DFT results

compound, symmetry, system, theory, remark, theoretical bandgap energy [eV], experiment
87R-SiC, R3m, -, GGA-PBEsol, -, 1.88, "SiC (4H, P63mc): band gap = 3.2 eV (scanning tunnelling spectroscopy)"
monoclinic Ga2Se3, -, -, sX-LDA, -, 1.77, "band gap = 1.98 eV (β, 300 K, indirect, optical absorption)"
tetragonal AuCd2InS4, I-42m, -, HSE06, -, 1.15, -
Ta2TiSiC4, P3m1, -2% biaxial strain in the (10-10) plane, GGA-PBEsol, -, 0.00, -
monoclinic Ge4SeTe3, Pm, -0.8% uniaxial strain along [100], r²SCAN, -, 0.37, -
monoclinic S, C2/c, -, PBEsol0, -, 3.84, S (Fddd): band gap = 2.6 eV (300 K)
BaHfPb2O6, P4mm, -, HSE06, -, 1.44, -
tetragonal PuFe2Si2, I4/mmm, -, r2SCAN+SOC, not the ground state, 0.00, -
Pt3Si, C2/m, +1.5% biaxial strain in the (001) plane, HSEsol, -, 0.00, -
C17H10FN3O2, P-1, -, GW (G0W0 from r2SCAN), -, 4.12, -
trigonal Pb3Hg3S2Se4, P-3m1, -, HSE06, -, 0.00, -
trigonal ZrTiVN3, P3m1, "+2.4% biaxial strain in the (0001) plane, other dimensions held", LDA, -, 0.00, -
cubic Zn3CuS4, P-43m, +2% uniaxial strain along [111], PBEsol+DMFT, -, 0.00, -
rhombohedral CsCl3, R-3m, -, DD-r2SCANH, -, 6.57, -
cubic K4Ta3NbO12, Im-3m, +1% biaxial strain in the (111) plane, r²SCAN, -, 2.31, -
α-N, Pa-3, at 4 GPa, TM, -, 6.78, "N2 (Pa-3): optical gap = 8.5 eV (film, 6 K, VUV absorption)"